Calculated properties

r2SCAN gives alpha-trisilicon tetranitride a direction-averaged coefficient of linear thermal expansion (CLTE) at 300 K of 1.2 ×10⁻⁶ K⁻¹, a linear thermal expansivity α averaged over the range 300–1000 K of 2.7 ×10⁻⁶ K⁻¹, a fully quasi-harmonic thermal expansion coefficient at 300 K of 1.2 ×10⁻⁶ K⁻¹, an average Gruneisen parameter at 300 K of 0.40, an isochoric temperature derivative of pressure at 300 K of 0.84 MPa/K and a ZPE-induced relative change in equilibrium volume of 0.70 % of volume. Experimentally, Si3N4 (P31c) has a linear thermal expansion coefficient of 3 10⁻⁶/K (α, hexagonal, ceramic). Experimentally, Si3N4 (phase not stated) has a Grüneisen parameter of 0.6.

r2SCAN predicts that ordered Ga<sub>0.875</sub>Al<sub>0.125</sub>As [#216] has a direction-averaged coefficient of linear thermal expansion (CLTE) at 300 K of 6.3 ×10⁻⁶ K⁻¹, a linear thermal expansivity α averaged over the range 300–1000 K of 6.8 ×10⁻⁶ K⁻¹, a fully quasi-harmonic thermal expansion coefficient at 300 K of 6.4 ×10⁻⁶ K⁻¹, an average Gruneisen parameter at 300 K of 0.81, an isochoric temperature derivative of pressure at 300 K of 1.4 MPa/K and a ZPE-induced relative change in equilibrium volume of 0.38 % of volume.

r2SCAN predicts that YZnPO [R-3m] has a direction-averaged coefficient of linear thermal expansion (CLTE) at 300 K of 10.4 ×10⁻⁶ K⁻¹, a linear thermal expansivity α averaged over the range 300–1000 K of 11.3 ×10⁻⁶ K⁻¹, a fully quasi-harmonic thermal expansion coefficient at 300 K of 10.9 ×10⁻⁶ K⁻¹, an average Gruneisen parameter at 300 K of 1.50, an isochoric temperature derivative of pressure at 300 K of 3.3 MPa/K and a ZPE-induced relative change in equilibrium volume of 0.59 % of volume.

r2SCAN predicts that V<sub>5</sub>Sb<sub>4</sub> [#87] has a direction-averaged coefficient of linear thermal expansion (CLTE) at 300 K of 11.3 ×10⁻⁶ K⁻¹, a fully quasi-harmonic thermal expansion coefficient at 300 K of 11.6 ×10⁻⁶ K⁻¹, an electronic contribution to the thermal expansion coefficient of -0.3 ×10⁻⁶ K⁻¹, an average Gruneisen parameter at 300 K of 1.08, an isochoric temperature derivative of pressure at 300 K of 2.1 MPa/K and a ZPE-induced relative change in equilibrium volume of 0.47 % of volume.

r2SCAN predicts that CuMgVO<sub>4</sub> [#63] has a direction-averaged coefficient of linear thermal expansion (CLTE) at 300 K of 12.9 ×10⁻⁶ K⁻¹, a linear thermal expansivity α averaged over the range 300–1000 K of 14.5 ×10⁻⁶ K⁻¹, a fully quasi-harmonic thermal expansion coefficient at 300 K of 14.3 ×10⁻⁶ K⁻¹, an average Gruneisen parameter at 300 K of 1.69, an isochoric temperature derivative of pressure at 300 K of 4.8 MPa/K and a ZPE-induced relative change in equilibrium volume of 0.89 % of volume.

r2SCAN gives BaZn<sub>2</sub>(BO<sub>3</sub>)<sub>2</sub> [#19] a direction-averaged coefficient of linear thermal expansion (CLTE) at 300 K of 7.6 ×10⁻⁶ K⁻¹, a linear thermal expansivity α averaged over the range 300–1000 K of 8.9 ×10⁻⁶ K⁻¹, a fully quasi-harmonic thermal expansion coefficient at 300 K of 7.9 ×10⁻⁶ K⁻¹, an average Gruneisen parameter at 300 K of 0.74, an isochoric temperature derivative of pressure at 300 K of 1.6 MPa/K and a ZPE-induced relative change in equilibrium volume of 0.74 % of volume.

r2SCAN+rVV10 predicts that SnGe7Te8 [R3m] has a direction-averaged coefficient of linear thermal expansion (CLTE) at 300 K of 13.7 ×10⁻⁶ K⁻¹, a linear thermal expansivity α averaged over the range 300–1000 K of 13.8 ×10⁻⁶ K⁻¹, a fully quasi-harmonic thermal expansion coefficient at 300 K of 14.9 ×10⁻⁶ K⁻¹, an average Gruneisen parameter at 300 K of 0.96, an isochoric temperature derivative of pressure at 300 K of 1.4 MPa/K and a ZPE-induced relative change in equilibrium volume of 0.22 % of volume.

r2SCAN predicts that BaCu<sub>3</sub>O<sub>4</sub> [#65] has a direction-averaged coefficient of linear thermal expansion (CLTE) at 300 K of 11.8 ×10⁻⁶ K⁻¹, a fully quasi-harmonic thermal expansion coefficient at 300 K of 12.4 ×10⁻⁶ K⁻¹, an average Gruneisen parameter at 300 K of 0.96, an isochoric temperature derivative of pressure at 300 K of 2.2 MPa/K, a ZPE-induced relative change in equilibrium volume of 0.67 % of volume and a volume V at T = 300 K of 15.15 Å3/atom. As measured, BaCu3O4 (Cmmm) has a volume of 14.97 Å³/atom (diffraction).